First-principles data

crystal  space group  case  experimental value  functional  remark  result
Sr2MgMoO6  I4/m  -2.4% uniaxial strain along [100]  unstrained Sr2MgMoO6 (I4/m): band gap = 2.7 eV (powder, diffuse reflectance)  HSEsol  -  calculated VBM–CBM gap 3.58 eV
Ga3Al3P5As  Pmm2  -1% uniaxial strain along [100]  -  PET-MAD-S 1.6 (machine-learned potential)  -  atomic volume 20.7 Å³ per atom
cubic LaZn3B  No. 221  external pressure of 4 GPa  -  PET-OMat-S (machine-learned potential)  -  polycrystalline longitudinal sound velocity 3.847 km/s; transverse elastic wave velocity in the polycrystal 1.349 km/s; Debye temperature Θ_D from the average sound velocity 178.2 K
hexagonal Mg2Ag3In3  No. 187  +1.2% (0001) biaxial strain  -  PBEsol  -  calculated VBM–CBM gap 0.00 eV
TiNi  Pmma  at 9 GPa  -  LDA  -  density of electronic states g(E) within roughly 0.2 eV on either side of the Fermi level 0.955 states/eV per atom; avg. Fermi velocity v_F 2.972 10⁵ m/s; ΔH relative to the CsCl structure type -47.24 meV atom⁻¹
tetragonal In5Bi3  No. 140  external pressure of 1 GPa  -  r2SCAN  -  atomic volume 28.3 Å³ per atom
rhombohedral InAl3O6  No. 146  -1.5% (10-10) biaxial strain  -  PBE  -  c 13.26 Å; D_calc 5.076 g/cm^3; nearest-neighbor distance averaged over all atoms 1.896 Å; shortest bond length from Al to its first coordination sphere 1.858 Å; longest Al–neighbour distance in the first coordination sphere 2.034 Å; strain along the (10-10) plane normal 1.038 %
cubic CsPbBr3  No. 221  -  -  GW (G0W0@PBEsol)  -  calculated VBM–CBM gap 2.76 eV
PtS2  -  2D slab, biaxially strained in plane by +1%  -  PBE+SOC  doubtful  m_e* 0.41 m_0
monoclinic ZrV3O8  No. 12  -2% [010] uniaxial strain  -  PBEsol  -  density of electronic states g(E) within roughly 0.4 eV on either side of the Fermi level 0.515 states/eV per atom; spin polarization near the Fermi level 84.41 %; maximum local spin moment 1.008 μ_B; E(ε) − E(0) 3.751 meV atom⁻¹; uniaxial stress (+ tensile, − compressive) -6.176 GPa
orthorhombic ScPb2NbO6  No. 25  -  -  TPSS  without LO-TO splitting  highest phonon wavenumber at q = 0 (without LO–TO splitting) 726 cm^-1
hexagonal InWN2  No. 194  -  -  PBEsol  doubtful  density of electronic states g(E) within roughly 0.4 eV on either side of the Fermi level 0.418 states/eV per atom
rhombohedral YGa5Al2O12  No. 146  -  -  PBE  -  calculated direct gap E_g,dir 3.351 eV
MoReS2Te2  P-6m2  at 4.5 GPa  -  PBE+D3(BJ)  -  lattice parameter a 3.322 Å; c 12.16 Å; D_calc 8.596 g/cm^3; nearest-neighbor distance averaged over all atoms 2.536 Å; shortest bond length from S to its first coordination sphere 2.391 Å; longest S–neighbour distance in the first coordination sphere 2.391 Å
trigonal PbMgSSe  No. 156  -  -  PET-MAD-S 1.6 (machine-learned potential)  -  E_f -0.97 eV atom⁻¹
W5Ge3Si7  Fmm2  +0.75% biaxial strain in the (001) plane  -  PBE  -  lattice parameter a 4.653 Å; cell parameter along the b axis 23.26 Å; c 7.968 Å; D_calc 10.27 g/cm^3; nearest-neighbor distance averaged over all atoms 2.621 Å; shortest bond length from Ge to its first coordination sphere 2.607 Å
orthorhombic Si2N2O  No. 36  -2% (010) biaxial strain  -  PBE  -  calculated VBM–CBM gap 5.41 eV
tetragonal NaMgSb  No. 129  -  volume = 27.57 Å³/atom (diffraction)  PBE  -  atomic volume 28.4 Å³ per atom
KAsF6  R-3  -  volume = 14.17 Å³/atom (291 K, diffraction)  PET-MAD-S 1.6 (machine-learned potential)  -  atomic volume 13.7 Å³ per atom
AgInSTe  I212121  -  -  PBE+D3  -  m_e* 0.06 m_0
tetragonal KCoF3  No. 123  -  -  PBE  doubtful  density of electronic states g(E) within roughly 0.4 eV on either side of the Fermi level 0.675 states/eV per atom
tetragonal CdCu2  No. 139  -  -  PBE  -  density of electronic states g(E) within roughly 0.2 eV on either side of the Fermi level 0.294 states/eV per atom; avg. Fermi velocity v_F 10.96 10⁵ m/s
tetragonal LiNaO2  No. 123  -  -  LDA  doubtful: it includes the strain energy of another functional's geometry  E_f -0.78 eV atom⁻¹
rhombohedral Mg2CdZn2O5  No. 160  -1.5% [0001] uniaxial strain  -  mBJ  -  m_e* 0.51 m_0
Ge  -  -  -  LDA  -  calculated direct gap E_g,dir 0.301 eV
monoclinic Se2S  No. 5  -2% (001) biaxial strain  -  PBE+D3(BJ)  -  lowest q = 0 optical phonon frequency ν_opt (minus sign if imaginary) 130.4 cm^-1
cubic perovskite BaTiO3  -  (001) plane strained biaxially by -2.4%, remaining dimensions unchanged  -  rigid-ion Morse (force field)  -  lowest q = 0 optical phonon frequency ν_opt (minus sign if imaginary) 205.7 cm^-1
Na6ZnSb2  C2/m  -  -  PET-MAD-S 1.6 (machine-learned potential)  -  E_f -0.36 eV atom⁻¹
SrBaZr2O6  Fm-3m  -  -  PBE  -  m_e* 0.51 m_0
cubic HfTa3C4  No. 221  -  -  SevenNet-0 (machine-learned potential)  -  E_f -0.75 eV atom⁻¹
In3GaSb2P2  Cmm2  -  -  PBE  without LO-TO splitting  highest phonon wavenumber at q = 0 (without LO–TO splitting) 288 cm^-1
monoclinic Ni2AgCuSn4  No. 10  -  -  PBEsol  -  density of electronic states g(E) within roughly 0.2 eV on either side of the Fermi level 0.409 states/eV per atom